First-principles data

## YNi$_2$Ge$_2$ (yttrium nickel germanide) (I4/mmm)
r²SCAN results
mass density: 7.34 g/cm³
energy relative to competing phases: -54 meV atom⁻¹
energy of cohesion: 4.95 eV per atom
D(E$_F$): 0.61 per eV per atom

## BiPaO$_4$ (bismuth protactinium oxide) (P4/mmm)
HSE results
calculated bandgap: 2.91 eV

## Ca-Y-Cd-In compound CaYCdIn (F-43m)
GGA-PBEsol results
mass density: 5.69 g/cm³
D(E$_F$): 0.43 per eV per atom

## wolframite-type ZnWO$_4$
r²SCAN results
high-frequency dielectric constant ε$_∞$ (r2SCAN): 4.80

## LiHfNSe (Pmmn)
r2SCAN+rVV10 results
min. optical phonon freq.: 87 1/cm
frequency of the highest optical mode at the Γ point (LO–TO splitting included): 684 1/cm
total hyperbolic bandwidth: 457 1/cm

## CsCdIBr$_2$ (P4/mmm)
r2SCAN+rVV10, averaged at 300 K results
direction-averaged hole mass: 1.21 m0

## Pa-Au-Al compound PaAu$_2$Al$_2$ (I4/mmm)
GGA-PBEsol results
atomic volume: 19.2 Å³/atom

## CaLaO(BO$_3$) (P-6m2)
r²SCAN results
mass density: 4.13 g/cm³
energy of cohesion: 6.49 eV per atom

## Li$_6$Si$_2$O$_7$ (P-42$_1$m)
r²SCAN results
low-frequency dielectric constant: 7.6

## BiVO4 (Pmn21)
r²SCAN results
energy relative to competing phases: 59 meV atom⁻¹

## K7RbSnZn (No. 40)
r²SCAN results
mass density: 1.50 g/cm³
energy of cohesion: 1.20 eV per atom

## BaPtSe$_2$ (barium platinum selenide) (P4/mbm)
r²SCAN results
atomic volume: 26.0 Å³/atom

## NaVWO$_6$ (sodium vanadium tungsten oxide) (R3)
r²SCAN results
atomic volume: 12.0 Å³/atom

## LaCuSi (lanthanum copper silicide) (P-6m2)
r2SCAN+rVV10 results
main component V$_{zz}$ of the copper EFG tensor: 9.92 10²¹ V/m²
field-gradient asymmetry (V$_{xx}$ − V$_{yy}$)/V$_{zz}$ at the Cu nucleus: 0.00
ν$_{NQR}$(⁶³Cu): 26.40 MHz
⁶³Cu nuclear quadrupole coupling constant (NQCC): 52.79 MHz

## Li5InO4 (P2/m)
r2SCAN+rVV10 results
net magnetic moment μ: 0.00 μ_B/atom

## NaMg$_2$As$_2$H (P3m1), start: r²SCAN
GW (G0W0@r2SCAN) results
calculated bandgap: 2.21 eV

## Zr3Ga (I-4)
GGA-PBE results
lowest plasma frequency ω$_p$ along any direction: 1.09 eV
maximum plasma frequency over all directions: 1.19 eV
r.m.s. velocity on the Fermi surface: 1.05 10⁵ m/s
resistivity × mean free path (ρλ): 44.5 10⁻¹⁶ Ω m²
ρλ along the best axis: 40.9 10⁻¹⁶ Ω m²
ρλ along the worst axis: 46.5 10⁻¹⁶ Ω m²

## BaBiPo$_3$ (P2$_1$/m), spin-restricted
r2SCAN+rVV10 results
formation energy from the elements: -0.81 eV per atom

## La$_2$PI (R-3m)
GGA-PBEsol results
logarithmically averaged phonon energy ħω_log: 10.8 meV
λ⟨ω²⟩: 56 meV²

## BaTa2S4 (Pmm2)
r2SCAN+rVV10 with independent particles and HSE06's gap, where absorption reaches 1 per μm results
remark: by direct transitions alone, 0.34 eV above the indirect gap
optical absorption edge taken at α = 1 μm⁻¹: 1.29 eV

## NbS$_2$Cl$_2$ (Cmce), temperature: 300
r2SCAN+rVV10 results
vdW-corrected r2SCAN phonon thermal conductivity κ$_{ph}$ in the direction of best heat conduction at 300 K: 11.7 W/m-K
isotope-pure κ$_{ph}$ at T = 300 K, averaged over directions (BTE, r2SCAN): 7.04 W/m-K
Γ$_{4ph}$/Γ$_{total}$ of heat-carrying phonons at 300 K (r2SCAN, BTE): 5 %
phonon mean-free-path at a normalised accumulated thermal conductivity of 0.5 at 300 K (Peierls–Boltzmann equation, r²SCAN): 55.7 nm

## BiScO4 (C2/c)
HSE results
calculated bandgap: 2.27 eV

## Fe$_2$N (iron nitride) (P6$_3$/mmc)
r²SCAN results
net magnetic moment μ: 0.00 μ_B/atom
lab value: Fe2N (ζ, Pbcn): saturation moment per atom 0.033 μB (0 K)

## Cs2NaBiCl6 (Fm-3m)
r²SCAN results
remark: without LO-TO splitting
ω$_{max}$(Γ): 278 1/cm
lab value: Cs2NaBiCl6 (Fm-3m): highest zone-centre phonon 286 cm⁻¹ (film, Raman)

## MgMn2H (I-4m2)
r²SCAN results
mass density: 4.23 g/cm³
energy relative to competing phases: 137 meV atom⁻¹
energy of cohesion: 2.60 eV per atom
D(E$_F$): 0.35 per eV per atom

## Sc$_2$W$_2$AlC$_2$N (P6$_3$/mmc)
r²SCAN results
atomic volume: 12.4 Å³/atom

## B2 LiTl
GGA-PBEsol results
ω$_{log}$ (with SOC): 7.1 meV
clean-limit London penetration depth with spin-orbit coupling: 34 nm
coherence length ξ of the defect-free superconductor with spin-orbit interaction: 581 nm
Fermi-surface variation of the superconducting energy gap Δ, spin-orbit interaction included: 18 %
electron–phonon coupling constant times mean square phonon energy, including spin–orbit coupling: 121 meV²

## NiP$_8$ (nickel phosphide) (C2/m)
HSE results
calculated E$_g$^dir: 1.54 eV

## NH$_4$SnF$_3$ (Cm)
HSE06+D3 results
calculated bandgap: 4.70 eV

## H5O2F (C2)
r²SCAN results
atomic volume: 8.6 Å³/atom

## zinc-blende ZnS, temperature: 300, bands: hse06, carriers: holes, doping: 19
strained cells' stresses (r2SCAN) results
longitudinal elastic constant c$_l$ (input to AMSET): 126 GPa

## Ba$_2$SnP$_2$F$_2$ (P-4m2), gap: HSE06, wavelength: 589, thickness: 500
an independent-particle absorption spectrum (r2SCAN, shifted to HSE06's gap) results
calculated optical absorption edge minus bandgap: 0.10 eV
spread in the absorption edge across light polarizations: 0.82 eV
absorption coefficient at 589 nm: 1.38 per μm
theoretical maximum solar cell efficiency for a film 500 nm thick: 28.4 %